Calculated properties

According to rVV10, triclinic C$_4$H$_{12}$Sb$_{10}$S$_8$ in P$\bar{1}$, triclinic (at a pressure of 2 GPa) has a m$_e$* of 0.64 m_0.
According to PBEsol+D3, hexagonal BiLiBa in P6$_3$/mmc, hexagonal has a m$_e$* of 0.30 m_0.
At the HSE06+D3 level, hexagonal molybdenum diselenide in P$\bar{6}$m2, hexagonal (at a pressure of 4 GPa) shows a m$_e$* of 0.46 m_0. Experimentally, MoSe2 (1H monolayer, P63/mmc) has an electron mass of 0.8 m_e (monolayer, temperature dependence of Shubnikov-de Haas oscillation amplitude).
At the r²SCAN+D3(BJ) level, rhombohedral La$_2$S$_2$Se in R$\bar{3}$m, rhombohedral (remark: doubtful) shows a m$_e$* of 1.68 m_0.
According to rev-vdW-DF2, stibnite Sb2S3 in Pnma (-1.5% uniaxial strain along [001]) has a m$_e$* of 0.44 m_0.
According to r2SCAN, Ag4AlGaB2S8 in C2 has a m$_e$* of 0.24 m_0.
At the r2SCAN level, tetragonal Lu$_2$Pb$_2$O$_5$ in P4/mmm, tetragonal shows a m$_e$* of 0.28 m_0.
According to r²SCAN+D4, tetragonal Mg$_4$RbSb$_3$ in P4/mmm, tetragonal has a m$_e$* of 0.37 m_0.
According to PBEsol, high-pressure clinoenstatite (magnesium metasilicate) (sheared by +5.4% between the [001] and [010] axes) has a m$_e$* of 0.41 m_0.
According to EV93, Cs2LiRhF6 in P-3m1 (-2% uniaxial strain along [11-20]) (remark: doubtful) has a m$_e$* of 7.51 m_0.
According to LAK, rhombohedral GaIn$_2$B$_2$N$_5$ in R3m, rhombohedral has a m$_e$* of 0.22 m_0.
At the PBEsol level, rhombohedral Cd$_5$S$_4$Se in R3m, rhombohedral (under biaxial strain of +1% in the (0001) plane) shows a m$_e$* of 0.09 m_0.